Formula  Space group  Case  Theory  Result  lab value
β-Cr2N  P-31m  -  PBEsol  length of lattice vector a 4.720 Å; unit-cell edge length c 4.358 Å  a = 4.75, c = 4.43 Å
scheelite-type AgIO<sub>4</sub>  -  -  PBEsol  length of lattice vector a 5.295 Å; unit-cell edge length c 11.70 Å; crystal density 6.051 g/cc; ⟨d<sub>NN</sub>⟩ 1.924 Å; separation of the closest pair of atoms 1.817 Å  a = 5.374, c = 12.094 Å (tetragonal), density 5.57 g/cm³
Cr<sub>3</sub>Li<sub>2</sub>O<sub>8</sub>Te  R-3m  -  PBEsol  length of lattice vector a 5.872 Å; unit-cell edge length c 15.16 Å  -
ordered CdS<sub>0.5</sub>Te<sub>0.5</sub>  P3m1  at a (0001) biaxial strain of +3%, indices referred to the ordered structure's axes  PBEsol  length of lattice vector a 4.477 Å; unit-cell edge length c 6.958 Å  -
chalcopyrite AgAlS2  I-42d  -  PBEsol  length of lattice vector a 5.628 Å; unit-cell edge length c 10.44 Å  a = 5.695, c = 10.26 Å (chalcopyrite)
Cd<sub>2</sub>Cl<sub>6</sub>Zn  C2/m  -  PBE+D3(BJ)  length of lattice vector a 11.93 Å; b 3.746 Å; unit-cell edge length c 10.45 Å; crystal density 3.888 g/cc; ⟨d<sub>NN</sub>⟩ 2.550 Å; angle between the a and c axes of the conventional cell 113.1 degrees  -
FeSi-type ruthenium monosilicide  -  point defect Ge<sub>Si</sub>, 1 out of 16  PBEsol  length of lattice vector a 4.698 Å; doped-site bond distance d<sub>avg</sub>, averaged over the 13 nearest neighbours 2.726 Å; atomic volume change ΔΩ/Ω<sub>0</sub> 0.634 %  -
LaCuOS  P4/nmm  -  PBE  length of lattice vector a 3.999 Å; unit-cell edge length c 8.554 Å; crystal density 6.082 g/cc; ⟨d<sub>NN</sub>⟩ 2.395 Å; separation of the closest pair of atoms 2.368 Å  a = 3.993, c = 8.553 Å (ZrCuSiAs type), density 6.14 g/cm³ (measured density)
C<sub>2</sub>SiZr  R3m  point defect Sb<sub>Zr</sub> (site 1 of 4), doped with 25% antimony  PBEsol  length of lattice vector a 3.279 Å; unit-cell edge length c 67.92 Å; doped-site bond distance d<sub>avg</sub>, averaged over the 4 nearest neighbours 2.156 Å; atomic volume change ΔΩ/Ω<sub>0</sub> 0.214 %  -
Cd5S3SeTe  Cm  -  PBEsol  length of lattice vector a 7.347 Å; b 4.242 Å; unit-cell edge length c 17.57 Å  -
As<sub>2</sub>Mg<sub>2</sub>Sr  P-3m1  point defect Li<sub>Mg</sub>, 1 in every 12, with -3% equibiaxial strain parallel to (0001) in the ordered crystal's frame  PBE  length of lattice vector a 4.311 Å; unit-cell edge length c 7.572 Å; doped-site bond distance d<sub>avg</sub>, averaged over the 4 nearest neighbours 2.663 Å; atomic volume change ΔΩ/Ω<sub>0</sub> -0.001 %  -
ordered In<sub>0.8</sub>Ga<sub>0.2</sub>P  R3m  point defect Si<sub>P</sub> (site 4 of 5), doped with 6.67% silicon  PBEsol  length of lattice vector a 4.101 Å; unit-cell edge length c 50.21 Å; doped-site bond distance d<sub>avg</sub>, averaged over the 4 nearest neighbours 2.483 Å; atomic volume change ΔΩ/Ω<sub>0</sub> 0.232 %  -
GaMg<sub>6</sub>Sb  Pmm2  point defect Bi<sub>Sb</sub>, 1 out of 4  r2SCAN  length of lattice vector a 5.069 Å; b 6.232 Å; unit-cell edge length c 5.517 Å; doped-site bond distance d<sub>avg</sub>, averaged over the 12 nearest neighbours 3.188 Å; atomic volume change ΔΩ/Ω<sub>0</sub> 0.945 %  -
NbS<sub>4</sub>W  Cm  -  PBE+D3(BJ)  length of lattice vector a 11.92 Å; b 3.231 Å; unit-cell edge length c 5.612 Å; crystal density 6.303 g/cc; ⟨d<sub>NN</sub>⟩ 2.417 Å; angle between the a and c axes of the conventional cell 99.05 degrees  -
chalcopyrite-type N<sub>2</sub>NaP  -  -  PBEsol  length of lattice vector a 4.967 Å; unit-cell edge length c 7.011 Å; crystal density 3.148 g/cc; ⟨d<sub>NN</sub>⟩ 1.833 Å; average distance from P to its 4 nearest neighbors 1.644 Å  a = 4.972, c = 6.976 Å (diffraction)
BaCClNS  P2<sub>1</sub>/m  point defect As<sub>C</sub>, doped with 25% arsenic  PBEsol  length of lattice vector a 5.987 Å; b 4.613 Å; unit-cell edge length c 8.592 Å; mean nearest-neighbor distance d<sub>NN</sub> of the dopant site 1.697 Å; atomic volume change ΔΩ/Ω<sub>0</sub> 2.828 %  -